Simulation summary

Q: What does LDA give for NaScSe2 [P3m1] (remark: doubtful: it includes the strain energy of another functional's geometry)?
A: The formation enthalpy is -1.52 eV per atom.

Q: What does PBEsol give for InAlSe2 [P4/mmm]?
A: The formation enthalpy is -0.40 eV per atom.

Q: What does revTPSS give for Li3Y3Pd2PtSi3 [Imm2] (remark: doubtful)?
A: The m_e* is 0.72 m₀.

Measurements on SnO2 (P42/mnm) find a volume of 11.91 Å³/atom (diffraction).
Q: What does PET-OMat-S+D3(BJ) (machine-learned potential) give for rutile SnO2 [P42/mnm]?
A: The mean atomic volume is 12.4 Å³/atom.

Task: estimate the SevenNet-l3i5+D3(BJ) (machine-learned potential) result for PtHgF6 [R-3].
Answer: bulk modulus 39 GPa

Task: estimate the HSE06 result for V5RuGe2 [P-4m2].
Answer: calculated electronic band gap 0.00 eV

Task: estimate the PBEsol result for GeSc2S2Te2 [Imm2].
Answer: calculated electronic band gap 0.00 eV

Task: estimate the MACE-MPA-0 (machine-learned potential) result for SbAlAs2 [P3m1] (remark: doubtful: the cell is unstable against strain in DFT).
Answer: Voigt–Reuss–Hill shear modulus 14.25 GPa, VRH-averaged elastic modulus E 37.38 GPa, single-crystal elastic constant C11 81.75 GPa, single-crystal elastic constant C12 38.14 GPa, single-crystal elastic constant C13 14.18 GPa and single-crystal elastic constant C33 36.60 GPa

Task: estimate the PBEsol result for W4Ag [I4/m] (remark: without LO-TO splitting).
Answer: highest phonon wavenumber at q = 0 (without LO–TO splitting) 196 cm^-1

Task: estimate the r2SCAN result for Cr3PtAu4 [P2/m] (-1.2% uniaxial strain along [100]).
Answer: calculated electronic band gap 0.00 eV

Task: estimate the PET-OMAD-S (machine-learned potential) result for TaZn7 [Fm-3m] (+1.5% strain applied along the [111] axis).
Answer: E_strained − E_unstrained 1.472 meV atom⁻¹ and uniaxial tensile stress (negative in compression) 2.136 GPa

Q: What does r²SCAN+rVV10 give for Al4N2PSb [Cm]?
A: The mean distance between the Al site and its first-shell neighbors is 1.970 Å.

Task: estimate the HSE06 result for Rb3CrTe4 [I-43m] (-1.5% equibiaxial strain in (001), other strain components zero).
Answer: largest atomic spin magnetic moment 2.923 μB

Task: estimate the r²SCAN+D3(BJ) result for C4H3BrN2 [P2_1/c] (under an applied pressure of 1 GPa).
Answer: calculated electronic band gap 3.28 eV

Measurements on TaC (Fm-3m) find a volume of 11.04 Å³/atom (diffraction).
Task: estimate the SCAN result for rock-salt TaC [Fm-3m].
Answer: mean atomic volume 11.0 Å³/atom

Task: estimate the EAM (force field) result for Pd2Cu13 [P-1].
Answer: mean atomic volume 12.3 Å³/atom

Q: What does PBEsol give for CrBiTe2 [R-3m] (under an applied pressure of 1.5 GPa)?
A: The average DOS within approximately ±0.4 eV of the Fermi level is 0.469 states/eV per atom.

Q: What does r2SCAN give for UCoGa5 [P4/mmm] (+1.5% biaxial strain in the (001) plane, other dimensions held)?
A: The average DOS within approximately ±0.2 eV of the Fermi level is 0.491 states/eV per atom, the E_strained − E_unstrained is 6.236 meV atom⁻¹ and the average in-plane stress (tensile positive) is 3.801 GPa.

Q: What does PBEsol give for La2AsBi [P4/mmm] (constrained to the Y2AsBi lattice)?
A: The bulk modulus is 114 GPa.

Q: What does PBEsol give for LaIrSbO6 [P-31m]?
A: The formation enthalpy is -1.85 eV per atom.

Task: estimate the LDA result for beta1-Cu3Al [Fm-3m].
Answer: mean atomic volume 11.6 Å³/atom

Task: estimate the HSE06 result for CsRbV2N4 [F-43m] (biaxially strained by -1.2% in the (001) plane).
Answer: mean atomic volume 17.3 Å³/atom

Task: estimate the LDA result for tungsten hemiboride (W2B) [I4/mcm] (-2.25% strain applied along the [001] axis).
Answer: average DOS within approximately ±0.2 eV of the Fermi level 0.604 states/eV per atom

Q: What does PBEsol give for LaFe4Al8 [I4/mmm] (ferromagnetic order)?
A: The total magnetic moment per atom is 0.44 μB per atom.

Q: What does SCAN+rVV10 give for CaAg6Sn2 [P4/mmm]?
A: The calculated electronic band gap is 0.00 eV.

Task: estimate the PET-OMAD-S (machine-learned potential) result for Ca4NiS6 [R-3c].
Answer: bulk modulus 51 GPa

Q: What does r²SCAN+D3(BJ) give for In2S2Te [R3m] (-2.25% strain applied along the [0001] axis)?
A: The mean atomic volume is 24.8 Å³/atom.

Task: estimate the r2SCAN result for copper cadmium tin selenide (Cu2CdSnSe4) [Pmm2].
Answer: longest Se bond length in the first coordination shell 2.714 Å

Experiment gives VO2 (P21/c) a formation enthalpy of -714.1 kJ/mol (298 K).
Task: estimate the revTPSS result for vanadium(IV) oxide (VO2) [P2_1/c] (remark: doubtful: it includes the strain energy of another functional's geometry).
Answer: formation enthalpy -2.26 eV per atom

Task: estimate the PBEsol result for PtIr3Ge2 [P-6m2].
Answer: formation enthalpy -0.06 eV per atom

Q: What does r2SCAN give for copper indium ditelluride (CuInTe2) [Pmn2_1] (biaxially strained by +1.5% in the (001) plane)?
A: The E_strained − E_unstrained is 2.342 meV atom⁻¹ and the average in-plane stress (tensile positive) is 0.808 GPa.

Experimentally, C20H14N4 (P-1) at ambient pressure has a volume of 10.10 Å³/atom (150 K, diffraction).
Q: What does rVV10 give for C20H14N4 [P-1] (under an applied pressure of 3 GPa)?
A: The mean atomic volume is 8.4 Å³/atom.